Relaxed structures from a DFT study of interstitial Li in CdS (F-43m)

They can include metastable forms and reference structures, such as a clean host or a free molecule. Learned potentials proposed many of the starting structures, and made any amorphous part.

A periodic cell (Cd27LiS27, charge +1), relaxed in r2SCAN:
55
Lattice="-8.8163 0 8.8163 0 8.8163 8.8163 -8.8163 8.8163 0" pbc="T T T"
Cd -5.887 5.859 0.094
Cd -0.008 2.902 2.905
Cd -2.94 5.839 2.919
Cd -8.799 5.865 2.932
Cd -5.881 8.788 2.925
S -4.402 4.376 4.391
S -7.335 7.316 4.397
S -10.281 10.252 4.391
Cd -2.935 2.92 5.849
Cd -11.641 5.858 5.849
Cd -8.809 8.784 5.85
Cd -5.875 0.092 5.861
Cd -5.864 5.855 5.859
Cd -0.12 5.859 5.855
Cd -2.946 8.793 5.858
Cd -5.879 11.63 5.858
S -7.337 4.382 7.325
S -10.27 7.33 7.345
S -4.402 7.319 7.328
S -7.362 10.241 7.338
S -13.203 10.27 7.344
S -10.299 13.183 7.345
Cd -5.881 2.922 8.789
Cd -8.809 5.841 8.788
Cd -2.941 5.868 8.798
Cd -11.747 8.802 8.806
Cd -5.873 8.789 8.783
Cd -0.011 8.809 8.808
Cd -8.817 11.731 8.802
Cd -2.938 11.722 8.794
S -7.366 7.334 10.247
S -10.285 4.376 10.26
S -13.206 7.33 10.282
S -16.153 10.255 10.265
S -10.282 10.26 10.267
S -4.411 10.253 10.261
S -13.209 13.183 10.253
S -7.355 13.178 10.287
S -10.275 16.129 10.271
Cd -5.882 5.858 11.618
Cd -8.819 8.805 11.73
Cd -2.924 8.806 11.718
Cd -11.749 11.728 11.73
Cd -5.862 11.734 11.742
S -10.301 7.334 13.182
S -13.212 10.245 13.191
S -7.359 10.272 13.193
S -16.134 13.227 13.237
S -10.267 13.181 13.192
S -13.257 16.099 13.235
Cd -8.809 11.744 14.686
Li -14.698 14.684 14.669
S -10.285 10.256 16.137
S -13.266 13.227 16.101
S -16.133 16.099 16.111

A periodic cell (Cd27LiS27, charge +1), relaxed in r2SCAN with forces of up to 0.21 eV/Å left:
55
Lattice="-8.8163 0 8.8163 0 8.8163 8.8163 -8.8163 8.8163 0" pbc="T T T"
Cd -2.906 0.061 2.916
Cd -5.86 2.993 2.901
Cd -8.783 5.916 2.905
S -4.366 4.427 4.355
S -7.335 7.409 4.36
S -10.26 10.333 4.38
Cd -5.845 5.937 5.714
Cd -5.85 0.024 5.837
Cd -8.774 2.975 5.844
Cd -2.908 2.99 5.843
Cd -11.722 5.892 5.841
Cd -8.796 8.879 5.84
S -10.263 7.382 7.286
S -13.166 10.286 7.288
S -7.328 10.329 7.304
S -10.234 13.244 7.306
S -7.254 4.48 7.357
S -4.413 7.319 7.359
Cd -8.778 0.037 8.768
Cd -11.734 2.976 8.773
Li -5.841 5.845 8.779
Cd -14.66 5.919 8.779
Cd -8.905 5.908 8.775
Cd -11.717 8.839 8.785
Cd -5.854 8.961 8.79
Cd -14.652 11.654 8.771
Cd -8.782 11.808 8.795
Cd -11.592 14.753 8.785
S -7.281 7.324 10.219
S -13.19 7.373 10.249
S -10.252 10.311 10.246
S -13.237 13.296 10.194
S -10.269 4.417 10.264
S -16.142 10.302 10.265
S -4.368 10.329 10.266
S -7.316 13.268 10.254
S -10.236 16.224 10.277
Cd -8.788 2.976 11.724
Cd -11.723 5.924 11.712
Cd -14.646 8.853 11.713
Cd -8.786 8.854 11.721
Cd -11.727 11.792 11.708
Cd -14.659 14.725 11.843
S -10.252 7.375 13.19
S -13.191 10.314 13.192
S -7.308 10.311 13.19
S -16.144 13.233 13.21
S -10.246 13.244 13.183
S -13.166 16.197 13.202
Cd -8.778 5.926 14.66
Cd -11.725 8.851 14.662
Cd -14.652 11.792 14.669
S -10.253 10.315 16.13
S -13.192 13.254 16.131
S -16.128 16.191 16.128

A periodic cell (Cd64LiS64, charge +1), relaxed in r2SCAN:
129
Lattice="-11.755 0 11.755 0 11.755 11.755 -11.755 11.755 0" pbc="T T T"
Cd -2.943 2.941 0.001
Cd -8.823 8.82 0.135
Cd -2.941 0.005 2.938
Cd -5.878 2.94 2.936
Cd -0.005 2.94 2.938
Cd -2.943 5.874 2.936
Cd -8.809 5.867 2.956
Cd -11.767 8.825 2.955
Cd -5.87 8.808 2.954
Cd -8.826 11.767 2.955
S -4.411 4.406 4.408
S -7.348 7.345 4.41
S -10.287 10.284 4.41
S -13.226 13.222 4.408
Cd -2.941 2.94 5.874
Cd -8.81 2.957 5.867
Cd -11.753 5.882 5.881
Cd -5.879 5.878 5.878
Cd -14.679 8.826 5.866
Cd -8.818 8.817 5.881
Cd -2.959 8.809 5.864
Cd -11.757 11.756 5.877
Cd -5.884 11.754 5.88
Cd -8.828 14.68 5.866
S -7.348 4.407 7.348
S -10.287 7.346 7.347
S -4.411 7.346 7.347
S -13.225 10.284 7.347
S -7.349 10.284 7.347
S -16.174 13.214 7.346
S -10.288 13.222 7.346
S -13.219 16.171 7.345
Cd -8.818 0.141 8.818
Cd -11.768 2.957 8.824
Cd -5.867 2.957 8.809
Cd -14.68 5.869 8.824
Cd -8.818 5.883 8.816
Cd -2.957 5.869 8.808
Cd -17.501 8.82 8.812
Cd -11.753 8.817 8.816
Cd -5.883 8.818 8.816
Cd -0.143 8.819 8.814
Cd -14.68 11.766 8.808
Cd -8.819 11.753 8.815
Cd -2.959 11.768 8.822
Cd -11.768 14.679 8.806
Cd -5.872 14.681 8.822
Cd -8.821 17.503 8.814
S -10.287 4.407 10.286
S -13.224 7.345 10.286
S -7.348 7.346 10.285
S -16.142 10.302 10.303
S -10.287 10.284 10.285
S -4.411 10.285 10.285
S -19.084 13.247 10.305
S -13.227 13.224 10.288
S -7.349 13.223 10.284
S -10.306 16.139 10.301
S -16.163 16.162 10.29
S -13.25 19.083 10.304
Cd -8.825 2.957 11.766
Cd -11.756 5.878 11.754
Cd -5.882 5.883 11.752
Cd -14.68 8.808 11.764
Cd -8.818 8.818 11.751
Cd -2.958 8.827 11.766
Cd -17.624 11.764 11.765
Cd -11.754 11.753 11.75
Cd -5.881 11.757 11.753
Cd -14.695 14.696 11.756
Cd -8.812 14.68 11.763
Cd -11.765 17.625 11.763
S -13.227 4.406 13.222
S -16.175 7.343 13.214
S -10.288 7.346 13.222
S -19.086 10.302 13.248
S -13.228 10.288 13.223
S -7.349 10.285 13.223
S -22.043 13.214 13.215
S -16.162 13.226 13.227
S -10.292 13.225 13.223
S -4.411 13.223 13.223
S -19.1 16.162 13.225
S -13.229 16.16 13.227
S -7.348 16.171 13.214
S -16.165 19.099 13.225
S -10.304 19.082 13.249
S -13.217 22.041 13.216
Cd -8.827 5.869 14.677
Cd -11.77 8.809 14.675
Cd -5.87 8.827 14.677
Cd -14.696 11.758 14.693
Cd -8.812 11.768 14.675
Cd -17.634 14.696 14.694
Cd -11.758 14.696 14.693
Cd -14.696 17.635 14.693
S -10.309 10.304 16.136
S -19.087 19.084 16.14
S -13.22 7.344 16.169
S -16.166 10.288 16.161
S -19.101 13.225 16.163
S -13.23 13.227 16.16
S -7.349 13.215 16.17
S -22.045 16.171 16.171
S -16.162 16.16 16.16
S -10.29 16.161 16.163
S -13.226 19.098 16.163
S -16.174 22.041 16.172
Cd -8.822 8.819 17.494
Cd -11.755 5.883 17.634
Cd -11.767 11.767 17.622
Cd -5.884 11.754 17.634
Cd -14.697 14.697 17.631
Cd -17.627 17.626 17.623
S -13.253 10.304 19.081
S -16.166 13.225 19.097
S -10.306 13.247 19.083
S -19.088 16.14 19.083
S -13.227 16.162 19.099
S -22.001 19.148 19.146
S -16.142 19.083 19.084
S -19.152 21.995 19.146
Li -20.577 20.583 20.568
S -13.219 13.215 22.04
S -16.176 16.172 22.041
S -19.152 19.149 21.993
S -21.999 21.994 21.994
Cd -11.756 11.755 23.506
Cd -17.643 17.641 23.502

A periodic cell (Cd27LiS27, charge +1), relaxed in HSE06:
55
Lattice="-8.8163 0 8.8163 0 8.8163 8.8163 -8.8163 8.8163 0" pbc="T T T"
Cd -5.883 5.859 0.099
Cd -0.002 2.912 2.912
Cd -2.94 5.842 2.917
Cd -5.882 8.789 2.923
S -4.401 4.376 4.39
S -7.339 7.315 4.392
S -10.281 10.253 4.387
Cd -2.937 2.919 5.85
Cd -5.875 0.1 5.859
Cd -11.636 5.859 5.851
Cd -5.868 5.855 5.859
Cd -0.124 5.858 5.856
Cd -8.81 8.787 5.85
Cd -2.943 8.792 5.862
Cd -5.879 11.62 5.856
S -7.34 4.379 7.327
S -10.27 7.329 7.342
S -4.402 7.317 7.328
S -7.361 10.243 7.34
S -13.203 10.27 7.345
S -10.298 13.181 7.343
Cd -5.881 2.922 8.791
Cd -8.811 5.844 8.789
Cd -2.939 5.866 8.796
Cd -11.746 8.799 8.805
Cd -5.871 8.79 8.786
Cd -0.007 8.804 8.802
Cd -8.82 11.73 8.802
Cd -2.941 11.73 8.792
S -7.362 7.333 10.248
S -10.285 4.372 10.261
S -13.207 7.329 10.281
S -16.16 10.254 10.266
S -10.284 10.259 10.267
S -4.407 10.253 10.263
S -13.208 13.182 10.252
S -7.356 13.178 10.284
S -10.279 16.134 10.27
Cd -5.879 5.857 11.613
Cd -8.821 8.803 11.728
Cd -2.931 8.802 11.725
Cd -11.748 11.731 11.73
Cd -5.863 11.736 11.741
Cd -8.805 14.68 11.743
S -10.302 7.332 13.186
S -13.209 10.243 13.19
S -7.359 10.271 13.19
S -16.123 13.237 13.245
S -10.267 13.181 13.192
S -13.267 16.091 13.245
Cd -8.809 11.74 14.683
Li -14.697 14.684 14.67
S -10.284 10.257 16.143
S -13.268 13.239 16.099
S -16.121 16.091 16.101

A periodic cell (Cd27LiS27, net moment 1 μB), relaxed in HSE06:
55
Lattice="-8.8163 0 8.8163 0 8.8163 8.8163 -8.8163 8.8163 0" pbc="T T T"
Cd -5.883 5.859 0.098
Cd -2.939 5.84 2.917
Cd -5.884 8.79 2.921
Cd -8.815 11.731 2.915
S -4.402 4.377 4.391
S -7.339 7.315 4.393
S -10.281 10.254 4.385
Cd -2.935 2.917 5.849
Cd -8.813 8.788 5.848
Cd -5.875 0.096 5.859
Cd -11.638 5.859 5.851
Cd -5.867 5.855 5.859
Cd -0.122 5.858 5.856
Cd -2.941 8.793 5.863
Cd -5.879 11.62 5.856
S -7.339 4.38 7.326
S -10.268 7.33 7.343
S -4.402 7.317 7.328
S -7.363 10.241 7.342
S -13.204 10.272 7.344
S -10.3 13.181 7.344
Cd -5.882 2.92 8.793
Cd -8.812 5.842 8.791
Cd -2.937 5.867 8.798
Cd -11.747 8.799 8.803
Cd -5.869 8.791 8.788
Cd -0.004 8.8 8.799
Cd -8.82 11.731 8.802
Cd -2.945 11.733 8.789
S -7.364 7.334 10.246
S -13.207 13.182 10.25
S -10.285 4.371 10.26
S -13.206 7.33 10.283
S -16.161 10.256 10.265
S -10.284 10.259 10.267
S -4.405 10.254 10.263
S -7.357 13.177 10.287
S -10.278 16.136 10.27
Cd -5.879 5.857 11.614
Cd -8.82 8.803 11.73
Cd -2.934 8.798 11.728
Cd -11.749 11.732 11.73
Cd -5.862 11.734 11.74
Cd -8.806 14.681 11.742
S -10.304 7.333 13.184
S -13.208 10.242 13.188
S -7.359 10.273 13.19
S -16.121 13.239 13.247
S -10.265 13.18 13.191
S -13.267 16.09 13.244
Cd -8.81 11.738 14.684
Li -14.697 14.684 14.67
S -10.284 10.258 16.144
S -13.271 13.242 16.096
S -16.122 16.09 16.101

A periodic cell (Cd27LiS27, charge +1), relaxed in DD-RSH-CAM:
55
Lattice="-8.8163 0 8.8163 0 8.8163 8.8163 -8.8163 8.8163 0" pbc="T T T"
Cd -5.882 5.859 0.101
Cd -2.94 5.842 2.917
Cd -5.883 8.789 2.922
Cd -8.815 11.732 2.916
S -4.401 4.376 4.39
S -7.339 7.315 4.392
S -10.281 10.253 4.384
Cd -2.936 2.918 5.85
Cd -8.811 8.787 5.85
Cd -5.875 0.102 5.859
Cd -11.634 5.859 5.851
Cd -5.868 5.854 5.859
Cd -0.126 5.858 5.856
Cd -2.943 8.793 5.862
Cd -5.879 11.618 5.856
S -7.34 4.379 7.327
S -10.269 7.33 7.343
S -4.401 7.317 7.328
S -7.362 10.242 7.341
S -13.202 10.271 7.345
S -10.299 13.181 7.344
Cd -5.882 2.921 8.792
Cd -8.812 5.844 8.79
Cd -2.938 5.866 8.796
Cd -11.745 8.799 8.805
Cd -5.87 8.79 8.787
Cd -0.003 8.8 8.798
Cd -8.82 11.73 8.803
Cd -2.945 11.733 8.789
S -7.363 7.334 10.247
S -10.285 4.37 10.261
S -13.206 7.33 10.282
S -16.162 10.255 10.266
S -10.284 10.26 10.267
S -4.404 10.254 10.263
S -13.207 13.182 10.251
S -7.357 13.177 10.285
S -10.279 16.137 10.27
Cd -5.879 5.857 11.611
Cd -8.821 8.803 11.728
Cd -2.935 8.798 11.729
Cd -11.748 11.73 11.729
Cd -5.863 11.735 11.741
Cd -8.805 14.679 11.743
S -10.303 7.333 13.185
S -13.208 10.243 13.189
S -7.36 10.272 13.189
S -16.12 13.242 13.249
S -10.266 13.18 13.191
S -13.271 16.088 13.249
Cd -8.809 11.739 14.683
Li -14.697 14.683 14.67
S -10.284 10.257 16.145
S -13.272 13.244 16.095
S -16.117 16.087 16.097

A periodic cell (Cd27LiS27, net moment 1 μB), relaxed in DD-RSH-CAM:
55
Lattice="-8.8163 0 8.8163 0 8.8163 8.8163 -8.8163 8.8163 0" pbc="T T T"
Cd -5.883 5.859 0.1
Cd -2.938 5.84 2.916
Cd -5.884 8.79 2.92
S -4.401 4.377 4.391
S -7.339 7.316 4.393
S -10.281 10.254 4.383
Cd -2.935 2.917 5.849
Cd -8.813 8.788 5.848
Cd -5.875 0.098 5.859
Cd -11.636 5.859 5.851
Cd -5.867 5.854 5.859
Cd -0.124 5.858 5.856
Cd -2.94 8.794 5.864
Cd -5.879 11.617 5.856
S -7.34 4.38 7.326
S -10.267 7.331 7.344
S -4.401 7.318 7.328
S -7.364 10.24 7.343
S -13.203 10.273 7.345
S -10.301 13.18 7.345
Cd -5.883 2.919 8.793
Cd -8.813 5.842 8.791
Cd -2.937 5.867 8.798
Cd -11.746 8.799 8.804
Cd -5.869 8.791 8.789
Cd 0 8.796 8.795
Cd -8.82 11.731 8.803
S -7.365 7.335 10.245
S -13.206 13.181 10.249
S -10.285 4.369 10.26
S -13.205 7.332 10.283
S -16.163 10.256 10.265
S -10.284 10.259 10.267
S -4.403 10.255 10.263
S -7.357 13.177 10.288
S -10.278 16.138 10.27
Cd -5.879 5.857 11.612
Cd -8.82 8.802 11.729
Cd -2.938 8.794 11.732
Cd -17.628 11.734 11.735
Cd -11.748 11.731 11.729
Cd -5.862 11.733 11.74
Cd -8.807 14.681 11.741
S -10.305 7.335 13.183
S -13.207 10.241 13.187
S -7.36 10.274 13.19
S -10.264 13.179 13.19
S -13.271 16.086 13.248
S -16.118 13.244 13.251
Cd -8.81 11.737 14.685
Li -14.697 14.683 14.67
S -10.284 10.258 16.146
S -13.275 13.246 16.093
S -16.117 16.086 16.097
Cd -11.764 11.736 17.601
